Calculated properties

rVV10 predicts that N (elemental nitrogen) (P-1) has a lowest optical phonon at the zone centre (negative if imaginary) of 57.85 cm⁻¹.

PET-OMAD-S (machine-learned potential) predicts that Ba1 Rh2 Sn1 (R-3m) (uniaxial strain ε = -0.75% along [0001]) has a volume of 23.9 Å³ per atom.

DD-RSH-CAM gives Ge2 I6 Sr1 (C2/m) a calculated band gap of 3.36 eV.

HSE predicts that Co1 Cu8 (I4/mmm) (fixed Cu8Al cell) has a magnetic moment of 0.21 μB per atom.

r2SCAN+rVV10 predicts that Co3 Pd1 Si4 (R3) has a density of states within about 0.2 eV of the Fermi level of 0.420 states/eV per atom.

MS-B86bl predicts that LaYPt2 (Amm2) (+1.6% biaxial strain in the (001) plane, other dimensions held) has a density of states within about 0.2 eV of the Fermi level of 0.669 states/eV per atom, a mean Fermi velocity of 4.674 10⁵ m/s, an energy relative to the unstrained cell of 7.109 meV/atom and a mean in-plane stress, positive in tension of 2.989 GPa.

HSE gives C1 Ge1 Si6 (P3m1) (+0.5% isotropic strain within the (0001) plane) (remark: without LO-TO splitting) a highest zone-center phonon of 661 cm⁻¹.

GGA-PBEsol gives Hf2ZrS6 (Cm) (-1% uniaxial strain along [100]) a volume of 21.8 Å³ per atom.

When unstrained RuB2 (Pmmn) is measured, the band gap is 0 eV (a metal, no gap). HSE12 predicts that RuB2 (Pmmn) (+0.5% biaxial strain in the (010) plane) has a calculated band gap of 0.00 eV.

HSE gives Fr1 S2 Sc1 (P6_3/mmc) an elastic constant C13 of 24.60 GPa, an elastic constant C33 of 106.6 GPa, an elastic constant C44 of 25.83 GPa, a Poisson's ratio (Hill average) of 0.249, a longitudinal speed of sound in a polycrystal of 4.141 km/s and a transverse speed of sound in a polycrystal of 2.394 km/s.

PET-OMAD-S (machine-learned potential) predicts that Lu2 Mg1 O6 Ti1 (R-3) has a volume of 11.7 Å³ per atom.

GGA-PBEsol gives Mg1 O6 Sr5 (C2/m) a lowest optical phonon at the zone centre (negative if imaginary) of -71.18 cm⁻¹, a mean electronic relative permittivity of 3.883 and a long-wavelength refractive index (mean over directions) of 1.970.

optB88-vdW gives O6 Sb1 Sc1 Sr2 (C2/m) (remark: doubtful) a hole mass (harmonic mean over directions) of 2.117 m_e.

HISS gives Hf2 N4 W1 Zr1 (Pmm2) a density of states within about 0.2 eV of the Fermi level of 0.241 states/eV per atom.

DSH gives SrSnS2 (R-3m) a calculated band gap of 2.08 eV.

r²SCAN gives Ag1 Al4 Mg1 (C2/m) (+1.6% isotropic strain within the (001) plane) a volume of 17.3 Å³ per atom.